Compound & Symmetry & System & Method & Remark & Result & measured \\
\hline
Y2Sc3N5 & Immm & - & MACE-MPA-0 (machine-learned potential) & - & formation energy -1.81 eV atom⁻¹ & - \\
γ-Si3N4 & Fd-3m & neutral N interstitial, 28-atom cell & DFT (PBE) & doubtful & total spin magnetic moment of the cell 0.500 μ_B; maximum atom-resolved spin moment 0.105 μ_B & - \\
ordered In$_{0.5}$Ga$_{0.25}$Al$_{0.25}$Sb (11$\bar{2}$0) & P3m1, no. 156 & 6.7 Å thick film & DFT (PBEsol) & - & ionization potential (IP) 4.96 eV & - \\
In3Te4 & R-3m & sheet, 2 layers & DFT-LDA & - & E$_{vac}$ − E$_F$ 5.14 eV & - \\
ordered MgSe$_{0.25}$Te$_{0.75}$ & Cm, no. 8 & - & DFT (PBE) & - & a 16.63 Å; lattice constant b 4.521 Å; cell length c 7.818 Å; calculated density 3.579 g/cc; average distance from each atom to its closest neighbor 2.711 Å; β (conventional cell) 118.0 ° & - \\
ordered In$_{0.4}$Ga$_{0.4}$Al$_{0.2}$P & Imm2, no. 44 & - & PET-OMat-S (machine-learned potential) & without LO-TO splitting & highest-frequency Γ mode without LO–TO splitting 426 cm-1 & - \\
GdScSi$_2$ & Amm2, no. 38 & - & DFT (PBE) & - & mean atomic volume 20.3 Å³ per atom & - \\
chalcopyrite CaGeN$_2$ (110) & - & 3.8 Å thick film & HSE06@PBE & - & ionization potential (IP) 5.16 eV & - \\
ordered In$_{0.5}$Al$_{0.5}$As$_{0.5}$Sb$_{0.5}$ (11$\bar{2}$0) & R3m, no. 160 & 6.6 Å thick film & DFT (PBE) & - & average distance from each atom to its closest neighbor 2.570 Å; distance between the top and bottom atomic planes of the slab 4.934 Å; minimum distance between any two atoms 2.440 Å & - \\
La$_3$ScGe$_3$ (11$\bar{2}$0) & P$\bar{6}$m2, no. 187 & 7.0 Å thick film & r2SCAN meta-GGA & - & calculated E$_{gap}$ 0.00 eV & - \\
PdTeSe & P3m1, no. 156 & I$_{Se}$ defect, 1 of 9 replaced & r2SCAN meta-GGA & - & a 3.937 Å; cell length c 5.207 Å; average bond length at the dopant site (3 nearest neighbors) 2.772 Å; change in cell volume per atom 3.719 % & - \\
zinc aluminum selenide & Ama2, no. 40 & As$_{Se}$ defect (next to 3 Al), doped with 12.5% arsenic & r2SCAN meta-GGA & - & total spin magnetic moment of the cell 1 μ_B; maximum atom-resolved spin moment 0.354 μ_B & - \\
SrBiS$_2$F & P4/nmm, no. 129 & 2D form, 2L & SevenNet-l3i5+D3(BJ) (machine-learned potential) & - & energy of cleavage 0.68 J m⁻² & - \\
alpha-germanium (111) & - & 16.6 Å thick hydrogen-passivated film & DFT (PBE) & - & distance between the slab's top and bottom atomic planes, not counting H 13.99 Å; smallest separation between two non-hydrogen atoms 2.479 Å & - \\
CoNiSe$_4$ & P2/m, no. 10 & - & DFT (PBEsol) & - & minimum distance between any two atoms 2.352 Å & - \\
RuIrO4 & P-421m & Al substituting for Ru, 1 in 4 & r2SCAN meta-GGA & - & ΔE$_{sub}$ -4.73 eV & - \\
ThSi2-type barium digermanide (110) & - & 8.4 Å thick film & DFT (PBEsol) & - & average distance from each atom to its closest neighbor 2.745 Å; distance between the top and bottom atomic planes of the slab 6.688 Å; minimum distance between any two atoms 2.413 Å & - \\
Ga$_2$AlN$_3$ (11$\bar{2}$0) & P3m1, no. 156 & 9.5 Å thick film & optB86b-vdW & doubtful: it includes the strain energy of another functional's geometry & E$_{surf}$ 2.25 J m⁻² & - \\
PbZnS$_2$ & P6$_3$mc, no. 186 & Ag$_{Pb}$ defect, 1 of 8 replaced & SevenNet-l3i5 (machine-learned potential) & doubtful: it includes the strain energy of another functional's geometry & ΔE$_{sub}$ 0.86 eV & - \\
ordered MgSn$_{0.5}$Si$_{0.5}$N$_2$ (100) & I$\bar{4}$, no. 82 & 11.8 Å thick film & DFT (PBE) & - & E$_{vac}$ − E$_F$ 5.33 eV & - \\
ordered NiSi$_{0.5}$Ge$_{0.5}$ (010) & Pmc2$_1$, no. 26 & 16.9 Å thick film & DFT (PBEsol) & - & calculated E$_{gap}$ 0.00 eV & - \\
K2PtSi2 & P-3m1 & (11-20) surface, 11.5 Å film & SCAN & - & ionization potential (IP) 3.50 eV & - \\
L12 TaIr$_3$ & - & V$_{Ir}^{×}$ defect, 32-atom supercell, Ir-rich conditions & r2SCAN meta-GGA & - & energy of formation 3.45 eV & - \\
Al$_5$BN$_4$P$_2$ & P3m1, no. 156 & Al$_{P}^{×}$ defect (3-fold site), 36 atoms per supercell, pure elements as reference & DFT (PBE) & doubtful: it includes the strain energy of another functional's geometry & energy of formation 2.61 eV & - \\
InBAs$_2$ (11$\bar{2}$0) & R3m, no. 160 & 5.7 Å thick film & DFT-LDA & - & conduction band minimum below the vacuum level 3.94 eV & - \\
ordered In$_{0.125}$Ga$_{0.625}$Al$_{0.25}$P & I$\bar{4}$, no. 82 & - & revPBE+D3(BJ) & doubtful: it includes the strain energy of another functional's geometry & formation energy -0.37 eV atom⁻¹ & - \\
Ti3Se4Te2 & P-3m1 & As substituting for Te, 1 in 8 & optB88-vdW & doubtful: it includes the strain energy of another functional's geometry & ΔE$_{sub}$ 0.61 eV & - \\
aluminum nitride & F$\bar{4}$3m, no. 216 & - & DFT (PBEsol) & - & calculated direct band gap 4.059 eV & AlN (F-43m): smallest direct gap 5.93 eV (film, spectroscopic ellipsometry) \\
LiZn (001) & Fd$\bar{3}$m, no. 227 & 5.9 Å thick film & DFT-LDA & - & E$_{surf}$ 1.08 J m⁻² & - \\
BiSbSeTe$_2$ & P2/m, no. 10 & 2D form, 3L & r2SCAN meta-GGA & - & directionally averaged hole effective mass (harmonic mean) 1.249 m₀ & - \\
ordered Ga$_{0.2}$Al$_{0.8}$P$_{0.8}$As$_{0.2}$ (11$\bar{2}$0) & R3m, no. 160 & 3.9 Å thick film & PET-MAD-S 1.6+D3(BJ) (machine-learned potential) & - & E$_{surf}$ 0.88 J m⁻² & - \\
r-boron nitride & - & 2D form, 1L & rVV10 & - & formation energy -1.26 eV atom⁻¹ & - \\